wurtzite-stannite CdCu2GeS4 (No. 31)
functional: r2SCAN+rVV10
volume per atom: 19.5 Å³/atom
experiment: volume 19.85 Å³/atom (diffraction)

delafossite AlCuO2 (No. 166)
functional: HSEsol
volume per atom: 9.7 Å³/atom
experiment: volume 10.04 Å³/atom (diffraction)

orthorhombic KV2O13I3 (No. 46)
functional: r2SCAN
computed band gap: 1.85 eV

beta-GaLiO2
functional: LDA
formation energy per atom: -2.30 eV/atom

trigonal Bi2Ba3TeO9 (No. 165), at the r²SCAN equilibrium geometry
functional: r2SCAN0
computed band gap: 4.06 eV

stibnite Sb2S3
functional: BEEF-vdW
sound velocity, longitudinal: 2.70 km s⁻¹
transverse sound velocity vt: 1.54 km s⁻¹
ΘD: 154 K
experiment: Debye temperature 310 K (orthorhombic)

hexagonal VSi2
functional: PBEsol
volume per atom: 12.5 Å³/atom
experiment: volume 12.82 Å³/atom (diffraction)

trigonal CoBr2 (No. 164)
functional: optB86b-vdW
spin moment per Co atom: 2.43 Bohr magnetons
experiment: ordered moment 2.8 μB (hexagonal, for Co, neutron diffraction)